First-principles data

We ran r2SCANh on BaTi2O3F4 [C2/m, no. 12] and found that its static dielectric constant ε0 is 29.7.

As measured, CuScO2 (R-3m) has an optical gap of 3.88 eV (3-layer polytype, powder, UV-vis absorption spectra). When rhombohedral CuScO2 is calculated with hybrid DFT (HSE06), the calculated smallest valence-to-conduction band separation at the same k-point is 3.64 eV.

We ran DFT (r2SCAN) on Ti4ON4 [I4/m, no. 87] and found that its G is 169 GPa and its Young's modulus is 414 GPa.

When Ni3BeSi4 [R-3m] is calculated with DFT (r2SCAN), the E_f is -0.43 eV atom⁻¹.

When ordered W0.5Mo0.5S2 [Pmma, no. 51] is calculated with r2SCAN+D4, the G is 39 GPa and the Young's modulus is 96 GPa.

When Li5SrMgBi2Sb [R3m, no. 160] (temperature: 600, bands: hse06, carriers: holes, doping: 19) is calculated with AMSET without the carriers' screening of phonons (r2SCAN's bands fitted to HSE06's, with spin-orbit coupling), the p-type carrier mobility at 600 K computed with AMSET is 52 cm²/Vs, the AMSET hole mobility along the second-best axis at 600 K is 36 cm²/Vs, the fraction of hole scattering due to polar phonons in the pure crystal at 600 K is 96 %, the inverse hole lifetime due to polar phonons in the impurity-free crystal at 600 K is 105.5 per ps, the μh (p = 10¹⁹ cm⁻³, 600 K, AMSET) is 46 cm²/Vs and the σ (p = 10¹⁹ cm⁻³, 600 K, AMSET) is 74 S/cm.

When NbGe2(010) surface [Cmcm, no. 63] is calculated with DFT (r2SCAN), the surface energy σ is 0.90 J/m^2.

When LiAl4O5(OH)3 [Cm, no. 8] is calculated with hybrid DFT (HSE06), the calculated smallest valence-to-conduction band separation at the same k-point is 7.83 eV.

We ran DFT (r2SCAN) on Mg2GaTi9N12 [P-3m1, no. 164] and found that its bulk modulus is 272 GPa.

We ran r2SCAN+DMFT at 600 K, paramagnetic, with an assumed rate for phonons on RuVO4 [I4_1md, no. 109] (double counting: following, bands: r2scan, kelvin: 600) and found that its DMFT resistivity at 600 K is 469 μΩ-cm.

We ran r2SCAN+rVV10 on Cs2CdGeTe4(10-1) surface [C2, no. 5] and found that its surface energy σ is 0.21 J/m^2.

When Li2MgGa4 [P6_3/mmc, no. 194] is calculated with DFT (r2SCAN), the E_f is -0.28 eV atom⁻¹.

We ran a photodiode's simulation (drift-diffusion, with HSE06's gap and AMSET on r2SCAN's bands) on rhombohedral Zn2GeO4 (wavelength: 266, thickness: 1200, diameter: 40, bias: 3, gap: HSE06, bands: semilocal) and found that its PD bandwidth is 10.91 GHz, its photodiode quantum efficiency (QE) at 266 nm is 100 %, its bandwidth-efficiency product is 10.91 GHz and its saturation current density J_sat is 937.3 A/cm².

We ran r2SCAN+rVV10 on Si13Se2 [P-4m2, no. 115] and found that its magnetic moment per atom is 0.00 μ_B/atom.

We ran DFT (r2SCAN) on Ca6La6ScGa6Al6Hf6SbO48(02-21) surface [R-3, no. 148] (remark: may be polar) and found that its surface energy σ is 1.40 J/m^2.

When MgGaAsTe [Pca2_1, no. 29] is calculated with r2SCAN+rVV10, the volume is 27.3 Å³/atom.

We ran Boltzmann equation in r2SCAN+U on Cu3WO6 [Pa-3, no. 205] (temperature: 300) and found that its mean fractional phonon linewidth ⟨Γ/ω⟩ at T = 300 K from r²SCAN+U is 5.5 % and its off-diagonal share of the phonon thermal conductivity at 300 K (Hubbard-corrected r2SCAN) is 33 %.

As measured, InSe (phase not stated) has a band gap of 1.32 eV (0 K). We ran HSE06+D3 on monoclinic InSe and found that its calculated bandgap is 1.31 eV.

When Be5PoTe4 [R3m, no. 160] (temperature: 300) is calculated with r2SCAN+rVV10, the lattice thermal conductivity along the c axis at 300 K (BTE, r2SCAN) is 22.29 W/m·K.

When CsGaSn24Ge4Sb4 [F-43m, no. 216] is calculated with hybrid DFT (HSE06), the magnetic moment per atom is 0.00 μ_B/atom.

When GaGe2Si2As(104) surface [P2_12_12_1, no. 19] is calculated with DFT (r2SCAN), the surface energy σ is 1.00 J/m^2.

We ran DFT (r2SCAN) on Ca3La2C10(150) surface [Immm, no. 71] and found that its surface energy σ is 0.53 J/m^2.

We ran DFT (r2SCAN) on Hf3Be4C5 [R-3m, no. 166] and found that its G is 147 GPa and its Young's modulus is 359 GPa.

When AlSiS [R-3m, no. 166] (temperature: 300) is calculated with HSE06+D3, the lattice thermal conductivity along the c axis at 300 K (BTE, HSE06) is 4.17 W/m·K.